Ti-Rh compound Ti<sub>2</sub>Rh (I4/mmm, no. 139), (001) surface plane, 9.7 Å slab
functional: r2SCAN-L
density of states within about 0.2 eV of the Fermi energy: 1.501 states/eV per atom

chromium tetraboride (Immm, no. 71), P<sub>B</sub>, substitution level 1/24
functional: r2SCAN
ΔE<sub>sub</sub>: 1.67 eV

W2MoAl (P42/mmc), Cd substituting for Al, 1 in 8
functional: r2SCAN
cell parameter a: 5.001 angstrom
c-axis length: 4.933 angstrom
average bond length at the dopant site (12 nearest neighbors): 2.823 angstrom
lattice volume change on a per-atom basis: 0.862 %

Ti-Nb-Co-Al compound Ti<sub>2</sub>NbCo<sub>6</sub>Al<sub>3</sub> (Pmm2, no. 25)
functional: r2SCAN
cell parameter a: 3.764 angstrom
cell parameter along the b axis: 3.908 angstrom
c-axis length: 10.18 angstrom

La<sub>2</sub>AsSe (I4<sub>1</sub>/amd, no. 141), Sn<sub>As</sub>, substitution level 1/8
functional: PBEsol
density of states within about 0.4 eV of the Fermi energy: 0.401 states/eV per atom

V<sub>3</sub>MoB<sub>4</sub> (vanadium molybdenum boride) (Pm, no. 6)
functional: LDA
remark: doubtful: it includes the strain energy of another functional's geometry
mixing energy relative to VB and MoB in the Pnma structure: -14.68 meV/atom

Ta<sub>2</sub>NbGaN (tantalum niobium gallium nitride) (Cmc2<sub>1</sub>, no. 36)
functional: HSE06
density of states within about 0.4 eV of the Fermi energy: 0.340 states/eV per atom
mixing energy relative to Ta<sub>3</sub>GaN and Nb<sub>3</sub>GaN in the Cmcm structure: -5.940 meV/atom

CaRhP (I41md), (110) surface, 10.2 Å film
functional: PBEsol
density of states within about 0.2 eV of the Fermi energy: 0.436 states/eV per atom

GaAl<sub>6</sub>BN<sub>8</sub> (F-43m, no. 216), neutral Li<sub>i</sub>, 32-atom simulation cell
functional: PBE0
theoretical gap between the highest occupied and lowest unoccupied levels: 0.000 eV

ZnInF6 (R-3), (11-20) surface, 10.5 Å film
functional: r2SCAN
vacuum work function: 10.28 eV

Ni3Sn (P63/mmc), (10-10) surface, 13.6 Å film
functional: PBEsol
vacuum work function: 4.51 eV

ordered CdS<sub>0.6</sub>Te<sub>0.4</sub> (Cm, no. 8), P<sub>S</sub> (site 2 of 3), substitution level 1/9
functional: HISS
remark: doubtful
theoretical widest band gap in the vicinity of the Fermi level: 1.500 eV
max. atomic spin moment m<sub>s</sub>: 0.086 Bohr magnetons
experiment: CdS0.6Te0.4 (alloy): optical gap 1.54 eV (film, direct allowed transition, Tauc plot)

MnBiNbO<sub>5</sub> (manganese bismuth niobium oxide) (P1, no. 1), Cd<sub>Bi</sub>, substitution level 1/4
functional: r2SCAN+rVV10
ΔE<sub>sub</sub>: 0.40 eV

Y-Nb-Ru compound Y<sub>3</sub>NbRu<sub>4</sub> (P4/mmm, no. 123), (110) surface plane, 11.6 Å slab
functional: r2SCAN
vacuum work function: 3.68 eV

TaNbC2 (P-1), neutral C vacancy (site 3 of 5), 32-atom cell, from the pure elements
functional: r2SCAN
E<sub>f</sub>: 0.73 eV

Fe-Ni compound FeNi<sub>6</sub> (I4/mmm, no. 139), Li<sub>Ni</sub> (site 3 of 3), 16.7% Li doping
functional: PBEsol
cell parameter a: 2.448 angstrom
c-axis length: 25.22 angstrom
average bond length at the dopant site (12 nearest neighbors): 2.557 angstrom
lattice volume change on a per-atom basis: 3.006 %

TiPtNi3Al5 (P1), neutral Ni vacancy (next to 8 Al, 2 Ni and 2 Pt), 30-atom cell
functional: PBEsol
density of states within about 0.4 eV of the Fermi energy: 0.498 states/eV per atom

Pb<sub>2</sub>CdSeTe<sub>2</sub>(010) surface (Imm2, no. 44), 12.4 Å slab
functional: MS-PBEl
conduction band minimum below the vacuum level: 3.98 eV

CuBiS<sub>2</sub> (copper bismuth sulfide) (R-3m, no. 166)
functional: HSE06
volume: 27.3 Å³/atom
experiment: CuBiS2 (Pnma): volume 21.85 Å³/atom (diffraction)

Ti-Ag-Al compound Ti<sub>2</sub>AgAl<sub>3</sub> (Cmmm, no. 65), (010) surface plane, 6.2 Å slab
functional: PBEsol+DMFT
largest lasting magnetic moment of any d shell in the paramagnetic regime: 0.562 Bohr magnetons
maximum short-time (τ = 0) d-shell moment: 1.770 Bohr magnetons
effective mass enhancement: 1.439

FrLi<sub>2</sub>P (francium lithium phosphide) (Pmmn, no. 59)
functional: r2SCAN
m<sub>e</sub>*: 0.22 m_0

CsRbMg<sub>2</sub>Sb<sub>2</sub> (cesium rubidium magnesium antimonide) (P4mm, no. 99)
functional: r2SCAN
theoretical widest band gap in the vicinity of the Fermi level: 1.354 eV
theoretical gap between the highest occupied and lowest unoccupied levels: 1.354 eV

rhombohedral BiAlO3 (R3c), Ir substituting for Bi, 25% Ir
functional: r2SCAN+D3(BJ)+SOC
theoretical widest band gap in the vicinity of the Fermi level: 1.772 eV
theoretical gap between the highest occupied and lowest unoccupied levels: 1.772 eV

CuCo2O4 (Fd-3m)
functional: HSE06
density of states within about 0.4 eV of the Fermi energy: 0.000 states/eV per atom
max. atomic spin moment m<sub>s</sub>: 0.787 Bohr magnetons

Y-Zn-Al compound Y<sub>2</sub>ZnAl (P4/mmm, no. 123), (110) surface plane, 7.5 Å slab
functional: r2SCAN
vacuum work function: 3.67 eV

L10 VPt(101) surface, 15.4 Å slab
functional: r2SCAN
density of states within about 0.2 eV of the Fermi energy: 0.860 states/eV per atom

LaNbO4 (P2/c), neutral Cu interstitial, 24-atom cell
functional: mTASK
M<sub>tot</sub> per cell: 1.001 Bohr magnetons
max. atomic spin moment m<sub>s</sub>: 0.414 Bohr magnetons

Cu<sub>2</sub>ZnSnSe<sub>2</sub>Te<sub>2</sub> (Fmm2, no. 42)
functional: LDA
density of states within about 0.4 eV of the Fermi energy: 0.194 states/eV per atom

Ca<sub>6</sub>LaTe<sub>8</sub> (calcium lanthanum telluride) (I4/mmm, no. 139), neutral H<sub>i</sub>, 30-atom host supercell, chemical potentials taken from the elemental phases
functional: PET-OMAD-S (machine-learned potential)
E<sub>f</sub>: -0.03 eV

LaPtAuAl2, (100) film, about 9 Å thick (on the ordered crystal's own axes)
functional: MGGAC
density of states within about 0.2 eV of the Fermi energy: 0.583 states/eV per atom

ScGaAl<sub>2</sub>O<sub>6</sub> (scandium gallium aluminum oxide) (P-3m1, no. 164)
functional: r2SCAN
volume: 10.0 Å³/atom

SrRh<sub>2</sub>As<sub>2</sub> (strontium rhodium arsenide) (I4/mmm, no. 139), (101) surface plane, 7.6 Å slab
functional: HISS
remark: doubtful: it includes the strain energy of another functional's geometry
specific surface energy: 0.73 J/m²